r2SCAN predicts that Hf2Ir5Mn [Amm2, orthorhombic] has a magnetic moment per atom of 0.45 μB per atom.

r2SCAN predicts that Ba4Ge2N4Br2ICl [P1] has a formation energy per atom of -1.31 eV atom⁻¹.

EAM (force field) predicts that Ag7Cu [C2/m, monoclinic] has a K0 of 110 GPa.

HSE06 predicts that MgCu2In2S5 [P1, triclinic] (P1 order) has a calculated Eg of 1.13 eV.

LDA+U gives C4Cl3CoO4Pb [R3] (remark: doubtful) an orientationally averaged effective hole mass (harmonic average) of 5.545 m₀.

Experiment gives BaIrIn2 (Cmcm) a = 4.433, b = 11.513, c = 8.06 Å (diffraction, on the paper's own axes). r2SCAN gives BaIrIn2 [Cmcm, orthorhombic] (-0.5% biaxial strain in the (001) plane) a cell parameter a of 4.466 Å, a b of 11.58 Å, a lattice parameter c of 8.099 Å, a calculated density of 8.867 g/cm3, a nearest-neighbor distance averaged over all atoms of 2.881 Å and a shortest In–X distance (X in the first shell) of 2.798 Å.

vdW-DF-C09 gives Sb4As2TeS3 [Cm, monoclinic] (+1.6% uniaxial strain along [010], other dimensions held) a calculated Eg of 0.17 eV.

r2SCAN predicts that La3Cu2Ga2 [C2/m, monoclinic] has a mean density of states in a window of roughly ±0.2 eV centred on EF of 0.758 states/eV per atom.